{"formula": "LiSn4Se4S4", "sg": "F-43m", "case": "(210) surface plane", "xc": "r²SCAN", "surface energy per unit area [J m-2]": 0.26}
{"formula": "Ti3Ru6AlSi2", "sg": "C2/m", "case": "(010) surface plane", "xc": "r²SCAN", "work function Φ [eV]": 4.48}
{"formula": "HfNiAs", "sg": "P63/mmc", "xc": "r²SCAN", "density ρ [g/cm3]": 10.72, "energy above the convex hull of competing phases [meV/atom]": 136, "cohesive energy Ec [eV atom⁻¹]": 5.39, "density of states at the Fermi level [per eV per atom]": 0.08}
{"formula": "Lu3Ru4Ge13", "sg": "Pm-3n", "case": "(110) surface plane", "xc": "PBEsol", "surface energy per unit area [J m-2]": 1.26}
{"formula": "Gd4O3(O2)3", "sg": "Cm", "xc": "HSE06", "calculated Eg^dir [eV]": 4.80}
{"formula": "Ti2MnFe", "sg": "Fm-3m", "case": "(331) surface plane", "xc": "r²SCAN", "work function Φ [eV]": 3.97}
{"formula": "Cu9Ta8O24", "sg": "C2/m", "xc": "r²SCAN", "B0 [GPa]": 89}
{"formula": "bixbyite aluminum(III) oxide", "xc": "HSE06", "atomic volume [A^3/atom]": 8.7, "measured": "Al2O3 (R-3c): volume = 8.47 Å³/atom (diffraction)"}